DFT results

Formula	Symmetry	Case	Functional	Volume per atom [Å3/atom]	measured
Nb2MoSi6	C222	ε_biax = -0.75% in the (001) plane	r²SCAN	14.0	-
ordered Ga0.75Al0.25As	P-4m2	-	GGA-PBEsol	23.0	-
Pt3Zn3SnSb	Pmm2	-	GGA-PBE	17.4	-
Fe2PBr	P4mm	spin-polarized, FM	PBE+D3(BJ)	17.3	-
FeCo2NiB4	Pm	at a pressure of 4 GPa	GGA-PBE	7.7	-
SiBr4	P21/c	+1.5% uniaxial strain along [001]	rev-vdW-DF2	33.0	unstrained SiBr4 (P21/c): volume = 33.91 Å³/atom (147 K, diffraction)
silica	P1	ε_biax = -2% in the (001) plane	PET-MAD-S 1.6 (machine-learned potential)	16.6	unstrained SiO2 (P1): volume = 14.74 Å³/atom (diffraction)
cubic germanium selenide	-	ε_biax = +3% in the (001) plane	revPBE	25.6	unstrained GeSe (Pnma): volume = 22.91 Å³/atom (diffraction)